Computed values

SrBiRuO6 in P-31c; HSE06; theoretical electronic band gap: 2.1 eV
PbV2O6 in Pnma; r²SCAN; theoretical electronic band gap: 2.4 eV [experiment: band gap = 2.6 eV]
ScRuH3 in Cmc21; HSE06; theoretical electronic band gap: 1.5 eV
NiB2S4O16 in C2/c; r2SCAN+U; theoretical electronic band gap: 4.4 eV